Simulation summary

MgAu3 (Pm-3m) was studied in SCAN, where its V/N equals 16.7 Å³/atom. Experimentally, MgAu3 (Cmcm) has a volume of 16.92 Å³/atom (diffraction).
Within DFT (PBEsol), YNbO4 (P21/c) (-1.5% biaxial strain in the (100) plane) is found to have a V/N of 12.7 Å³/atom. When unstrained YNbO4 (C2/c) is measured, the volume is 12.22 Å³/atom (diffraction).
Within r2SCAN meta-GGA, ordered PbS0.25Se0.25Te0.5 (Pm) is found to have a V/N of 33.5 Å³/atom.
Within non-SCC DFTB (tight binding), alpha-quartz silica (uniaxial [1-100] strain of +3%) is found to have a V/N of 12.6 Å³/atom. In experiments on unstrained SiO2 (P3221), the volume is 12.55 Å³/atom (diffraction).
Within MACE-MPA-0 (machine-learned potential), AgCrS2 (C2/m) (-1.2% biaxial strain in the (001) plane) is found to have a V/N of 19.8 Å³/atom. When unstrained AgCrS2 (R3m) is measured, the volume is 18.11 Å³/atom (diffraction).
Within DFT (PBE), MnFeSe2 (P-3m1) is found to have a V/N of 16.6 Å³/atom.
Within r²SCAN+D3(BJ), GaAgSSe (R3m) is found to have a V/N of 20.3 Å³/atom.
Within SevenNet-l3i5 (machine-learned potential), ordered Ge0.25Si0.75O2 (P2/m) (+3% biaxial strain parallel to (001)) is found to have a V/N of 8.7 Å³/atom.
Within PET-OMat-S (machine-learned potential), ordered Si0.5Ge0.5 (P-6m2) (-0.5% biaxial strain parallel to (10-10)) is found to have a V/N of 21.8 Å³/atom.
WVC2 (Pmm2) (-4.5% biaxial strain parallel to (001)) was studied in MACE-MPA-0 (machine-learned potential), where its V/N equals 9.3 Å³/atom.
Within revTPSS, Si4GeSn3 (Cmm2) (+0.8% biaxial strain in the (001) plane) is found to have a V/N of 25.8 Å³/atom.
mercury(I) oxide (Pn-3m) was studied in WC, where its V/N equals 22.7 Å³/atom.